Calculations on Au$_{4}$Ba$_{2}$BiCa$_{2}$Sb$_{3}$ [Cm] with DFT (PBEsol) yield a unit cell dimension a of 18.77 Å, a b of 4.720 Å, a cell length c of 8.176 Å, a theoretical density of 8.741 g/cc, a mean nearest-neighbour (NN) spacing of 2.923 Å and a β (conventional cell) of 115.7 °.

Calculations on Pd$_{5}$Cu intermetallic [Cmmm] (+0.75% equibiaxial strain in (001)) with r2SCAN meta-GGA yield a unit cell dimension a of 3.895 Å, a b of 11.72 Å, a cell length c of 3.812 Å, a theoretical density of 11.37 g/cc, a mean nearest-neighbour (NN) spacing of 2.702 Å and a minimum distance from Cu to its nearest neighbors of 2.708 Å.

Calculations on Pb4SrTe5 [R-3m] (+1.6% biaxial strain in the (0001) plane) with r2SCAN meta-GGA yield a unit cell dimension a of 4.724 Å, a cell length c of 56.09 Å, a theoretical density of 7.143 g/cc, a mean nearest-neighbour (NN) spacing of 3.301 Å, a minimum distance from Sr to its nearest neighbors of 3.351 Å and a maximum first-shell Sr–neighbour separation r$_{max}$ of 3.351 Å.

With r2SCAN meta-GGA, we obtain for MoRu$_{3}$ intermetallic [Pmm2] a unit cell dimension a of 2.749 Å, a b of 4.332 Å, a cell length c of 4.717 Å, a theoretical density of 11.80 g/cc, a mean nearest-neighbour (NN) spacing of 2.676 Å and a minimum distance from Ru to its nearest neighbors of 2.666 Å.

Calculations on CaBe2Ge2-type Ir$_{2}$Si$_{2}$Y (uniaxial strain ε = -2.4% along [001]) with r2SCAN meta-GGA yield a unit cell dimension a of 4.147 Å, a cell length c of 9.590 Å, a theoretical density of 10.66 g/cc, a mean nearest-neighbour (NN) spacing of 2.522 Å, a minimum distance from Si to its nearest neighbors of 2.327 Å and a maximum first-shell Si–neighbour separation r$_{max}$ of 2.422 Å. Experimentally, unstrained Ir2Si2Y (P4/nmm) has a = 4.072, c = 9.72 Å (293 K, diffraction).

Calculations on Pd$_{3}$Co intermetallic [P6$_{3}$/mmc] with r2SCAN meta-GGA yield a unit cell dimension a of 5.423 Å, a cell length c of 4.465 Å, a theoretical density of 11.04 g/cc and a mean nearest-neighbour (NN) spacing of 2.680 Å.

Calculations on MgTaRuCu intermetallic [F$\bar{4}$3m] with r2SCAN meta-GGA yield a unit cell dimension a of 6.214 Å, a theoretical density of 10.24 g/cc and a mean nearest-neighbour (NN) spacing of 2.691 Å.

Calculations on CoPdSi [P4/nmm] with r2SCAN meta-GGA yield a unit cell dimension a of 3.546 Å, a cell length c of 5.987 Å, a theoretical density of 8.532 g/cc and a mean nearest-neighbour (NN) spacing of 2.297 Å.

Calculations on CO2 [Cmce] with r2SCAN+rVV10 (remark: doubtful) yield a unit cell dimension a of 5.285 Å, a b of 4.755 Å and a cell length c of 6.433 Å.

With r2SCAN meta-GGA, we obtain for the beryllium manganese telluride BeMn$_{3}$Te$_{4}$ [P$\bar{4}$m2] a unit cell dimension a of 4.313 Å, a cell length c of 12.57 Å, a theoretical density of 4.857 g/cc, a mean nearest-neighbour (NN) spacing of 2.644 Å, a minimum distance from Mn to its nearest neighbors of 2.710 Å and a maximum first-shell Mn–neighbour separation r$_{max}$ of 2.730 Å.

Calculations on the zirconium molybdenum germanide Zr$_{2}$MoGe$_{6}$ [C222] with r2SCAN meta-GGA yield a unit cell dimension a of 5.038 Å, a b of 8.804 Å, a cell length c of 6.896 Å, a theoretical density of 7.754 g/cc and a mean nearest-neighbour (NN) spacing of 2.678 Å.

With r2SCAN meta-GGA, we obtain for HfZrAl4 [F-43m] a unit cell dimension a of 7.460 Å, a theoretical density of 6.042 g/cc and a mean nearest-neighbour (NN) spacing of 2.788 Å.

Calculations on BaPd2Ga [Pmmn] with r2SCAN meta-GGA yield a unit cell dimension a of 4.366 Å, a b of 7.035 Å, a cell length c of 6.164 Å, a theoretical density of 7.367 g/cc and a mean nearest-neighbour (NN) spacing of 2.752 Å.

Calculations on the niobium tungsten molybdenum sulfide NbWMoS$_{6}$ [P3m1] (uniaxial strain ε = -1.5% along [11$\bar{2}$0]) with r2SCAN+D3(BJ) yield a unit cell dimension a of 3.222 Å, a cell length c of 18.28 Å, a theoretical density of 5.763 g/cc, a mean nearest-neighbour (NN) spacing of 2.417 Å, a minimum distance from S to its nearest neighbors of 2.403 Å and a maximum first-shell S–neighbour separation r$_{max}$ of 2.449 Å.

With r2SCAN meta-GGA, we obtain for TiCo2IrSi5 [P3m1] a unit cell dimension a of 3.867 Å, a cell length c of 9.703 Å, a theoretical density of 6.585 g/cc, a mean nearest-neighbour (NN) spacing of 2.331 Å, a minimum distance from Ti to its nearest neighbors of 2.385 Å and a maximum first-shell Ti–neighbour separation r$_{max}$ of 2.741 Å.

Calculations on InGaBi2 [I-42d] (+2.4% biaxial strain in the (001) plane) with r2SCAN meta-GGA yield a unit cell dimension a of 6.722 Å, a cell length c of 12.71 Å, a theoretical density of 6.970 g/cc, a mean nearest-neighbour (NN) spacing of 2.819 Å, a minimum distance from Ga to its nearest neighbors of 2.776 Å and a maximum first-shell Ga–neighbour separation r$_{max}$ of 2.776 Å.